Crystal; Space group; Case; Method; Remark; V/N [A^3/atom]; experimental value
GeSi2N4; Pm; -1.5% uniaxial strain along [010]; PET-OMAD-S (machine-learned potential); -; 11.0; -
ZnMgSiO4; Imma; -1.2% uniaxial strain along [010]; r²SCAN; -; 9.5; -
D022 Ni3V; -; at 3 GPa; MEAM (force field); -; 11.8; Ni3V (I4/mmm) at ambient pressure: volume 11.31 Å³/atom (diffraction)
GaSrLi3Te4; P-43m; -; PW91; -; 32.1; -
cubic SnBaO3; Pm-3m; -; PBEsol; -; 14.0; volume 13.87 Å³/atom (diffraction)
NaSbTe2; P3m1; -; PET-OMat-S (machine-learned potential); -; 41.1; -
GaZnYO4; R3m; +1.6% biaxial strain in the (10-10) plane; SevenNet-0 (machine-learned potential); -; 13.0; -
Hg5S3SeTe; R3m; -1.5% biaxial strain in the (0001) plane; CHGNet 0.3.0 (machine-learned potential); -; 28.9; -
PdFe; R-3m; -; LDA; -; 12.8; -
KBaTiNbO6; F-43m; -; r²SCAN; -; 12.8; -
GeC2O6; C222; -; PBEsol; -; 10.5; -
spinel V3O4; -; -; PET-OMat-S (machine-learned potential); not the ground state; 11.5; -
sulvanite NbCu3S4; P-43m; +2% uniaxial strain along [001]; AM05+U; -; 20.7; unstrained NbCu3S4 (P-43m): volume 20.80 Å³/atom (294 K, diffraction)
AlAuCl2Br2; Cm; -; PBE+D3(BJ); -; 25.9; -
HfRuSi; P-62m; -; PBEsol; -; 15.3; -
TiZrSr2O6; Fm-3m; -; rigid-ion Morse (force field); -; 13.1; -
GaBAsSb; Pmm2; -; LDA; -; 19.8; -
berlinite AlPO4; P3121; -; PET-OMAD-S (machine-learned potential); -; 13.3; volume 12.89 Å³/atom (diffraction)
B20 CoSi; P213; +1% biaxial strain in the (001) plane; r²SCAN; -; 10.7; -
Zn2PdLi; Fm-3m; at 5 GPa; PBEsol; -; 13.0; -
beta-Ga2O3; -; +2% biaxial strain in the (001) plane; PBE; -; 11.3; unstrained Ga2O3 (C2/m): volume 10.44 Å³/atom (273 K, diffraction)
AlGa2InO6; Cm; -0.75% biaxial strain in the (010) plane; SevenNet-l3i5 (machine-learned potential); -; 11.5; -
Ga2PAs; P3m1; -1% biaxial strain in the (10-10) plane; r²SCAN+D3(BJ); -; 20.9; -
Bi2Sb2SeTe5; Cm; -; PBE+D3(BJ); -; 30.9; -